Calculated properties

Formula & Symmetry & Functional & Shear modulus of a randomly oriented polycrystal [GPa] & E$_{iso}$ [GPa] & Isotropic Poisson's ratio & Elastic stiffness constant C$_{11}$ [GPa] & Elastic stiffness constant C$_{12}$ [GPa] & Elastic stiffness constant C$_{13}$ [GPa] & observed \\
\hline
delta′-Al$_{3}$Li & Pm$\bar{3}$m, cubic & MS2 & 46.7 & 115 & 0.232 & 153 & 30.5 & 30.5 & - \\
perovskite barium stannate & - & HSEsol & 108 & 269 & 0.241 & 319 & 99.5 & 99.5 & shear modulus = 99.9 GPa (ceramic, 298 K, 95% dense), Young's modulus = 244 GPa (ceramic, 298 K, 95% dense), Poisson's ratio = 0.221 (polycrystal, 95% dense, ultrasonic pulse-echo) \\
NaClO3 & P213 & LAK & 19.1 & 49.2 & 0.289 & 74.0 & 21.3 & 21.3 & shear modulus = 13.56 GPa (cubic, 298 K, Hill average of single-crystal constants, resonance), Poisson's ratio = 0.277 (cubic, 298 K, Hill average of single-crystal constants, resonance), C11 = 49.9 GPa (single crystal, 293 K, ultrasonic), C12 = 14.1 GPa (single crystal, 293 K, ultrasonic) \\
HgTe & F-43m & rev-vdW-DF2 & 12.0 & 32.4 & 0.356 & 46.0 & 33.1 & 33.1 & shear modulus = 14.7 GPa, Young's modulus = 39.4 GPa (290 K, Hill average from single-crystal stiffnesses), Poisson's ratio = 0.35 (290 K, Hill average from single-crystal stiffnesses), C11 = 53.86 GPa (single crystal, 290 K, ultrasonic), C12 = 36.76 GPa (single crystal, 290 K, ultrasonic) \\